Calculated properties

Task: estimate the LDA result for TiSi (Cmmm) (+0.5% uniaxial strain along [001]).
Answer: density of states within about 0.2 eV of the Fermi level 0.548 states/eV per atom, energy relative to the unstrained cell 0.141 meV/atom and uniaxial stress, positive in tension 0.923 GPa

Task: estimate the SevenNet-0 (machine-learned potential) result for GeSi5 (I-4m2).
Answer: volume 21 Å³ per atom

Task: estimate the LDA result for Al4Ga3As7 (R3m) (+0.75% shear strain between [1-100] and [0001]).
Answer: mean electron mass 0.05 electron masses

Q: What does PBE+D3(BJ) give for β-ClHfN ((0001)-plane biaxial strain: +1%)?
A: The lowest optical phonon at the zone centre (negative if imaginary) is 107.5 cm⁻¹, the mean electronic relative permittivity is 5.129, the long-wavelength refractive index (mean over directions) is 2.265 and the birefringence (extraordinary less ordinary index) is -0.359.

Q: What does GGA-PBEsol give for GeSiAs2O (Cc)?
A: The transverse speed of sound in a polycrystal is 2.399 km/s and the elastic Debye temperature is 287.7 K.

Q: What does RPBE give for GaAlP2 (P-4m2)?
A: The volume is 22 Å³ per atom.

Q: What does GGA-PBEsol give for Al2BiSe4 (P4/nnc)?
A: The volume is 27 Å³ per atom.

Task: estimate the rev-vdW-DF2 result for Ge3Se3SnTe (Pm) (-4.5% biaxial strain parallel to (001), zero out-of-plane strain).
Answer: mean in-plane stress, positive in tension -3.706 GPa

Task: estimate the GGA-PBEsol result for Mo2NbTa (Fm-3m).
Answer: volume 16 Å³ per atom

Task: estimate the GGA-PBE result for fluorite O2Ru (remark: doubtful: it includes the strain energy of another functional's geometry).
Answer: energy relative to the rutile structure 207.9 meV/atom

Q: What does PET-MAD-S 1.6 (machine-learned potential) give for Ba3O9Ti2Zr (P4mm) (15 GPa)?
A: The volume is 12 Å³ per atom.

Q: What does SCAN give for SSn4Te7 (P3m1) (remark: doubtful: it includes the strain energy of another functional's geometry)?
A: The energy of formation is 0.0 eV per atom.

Q: What does LDA give for epsilon-Cu3Sn (Pmmn)?
A: The volume is 13 Å³ per atom.
When it is measured, the volume is 14.05 Å³/atom (diffraction).

Task: estimate the r²SCAN+D3(BJ) result for BiLi4Nb2O12Ta (R3) (+1.5% axial strain in the [0001] direction).
Answer: volume 11 Å³ per atom

Q: What does r²SCAN+D3(BJ)-ATM give for InGa3N4 (Pm)?
A: The calculated smallest direct gap is 1.393 eV.
Experiment gives InGa3N4 (alloy, P63mc) a band gap of 2.55 eV (film, 105 nm, 295 K, optical transmission).

Task: estimate the GGA-PBE result for a sheet of AuInSe2.
Answer: lowest optical phonon at the zone centre (negative if imaginary) 25.13 cm⁻¹

Task: estimate the r²SCAN result for BiBrO (Pnma) ((001)-plane biaxial strain: +0.75%).
Answer: lattice constant a 7.455 Å, lattice constant b 3.942 Å, lattice constant c 9.257 Å, density 7.443 g/cm³, mean distance to the nearest neighbour 2.457 Å and shortest distance from Bi to its first shell of neighbours 2.151 Å
When unstrained BiBrO (tetragonal, P4/nmm) is measured, the density is 8.11 g/cm³.

Task: estimate the GGA-PBEsol result for GaPb (C2/m) (fixed AlPb cell).
Answer: mean distance to the nearest neighbour 2.975 Å and mean distance from the Ga site to its 11 nearest neighbours 3.159 Å

Q: What does RPBE give for FePt2Ni4 (R-3m)?
A: The net moment is 0.9 μB per atom.

Q: What does GGA-PBEsol give for La2FeSiO6 (P4/mmm)?
A: The density of states within about 0.2 eV of the Fermi level is 0.214 states/eV per atom, the spin polarisation near the Fermi level is -52.40 % and the largest spin moment on one atom is 2.492 μB.

Q: What does GFN1-xTB (tight binding) give for wurtzite GaAs (P63mc)?
A: The elastic constant C44 is 21.85 GPa, the Poisson's ratio (Hill average) is 0.277, the Vickers hardness (empirical estimate) is 4.289 GPa, the longitudinal speed of sound in a polycrystal is 4.295 km/s, the transverse speed of sound in a polycrystal is 2.387 km/s and the elastic Debye temperature is 274.0 K.
In the lab, GaAs (F-43m) shows a Poisson's ratio of 0.244 (isotropic average of measured elastic constants), a longitudinal speed of sound of 5150 m/s, or 5.15 km/s and a transverse speed of sound of 3.35 km/s (single crystal, 300 K, piezoelectrically active shear mode). In the lab, GaAs (cubic, F-43m) shows a Knoop hardness of 750 kgf/mm², or 7.35 GPa (298 K). In the lab, GaAs (zincblende, F-43m) shows a Debye temperature of 344 K (300 K).

Q: What does r²SCAN give for Nb4AsP3 (C2) (+3% shear strain between [001] and [010]) (remark: doubtful)?
A: The density of states within about 0.2 eV of the Fermi level is 0.098 states/eV per atom.

Task: estimate the PBE0@PBE result for an isolated sheet of S3SeW2.
Answer: calculated band gap 3.0 eV

Task: estimate the GGA-PBEsol result for a sheet of ReSSe.
Answer: work function 4.3 eV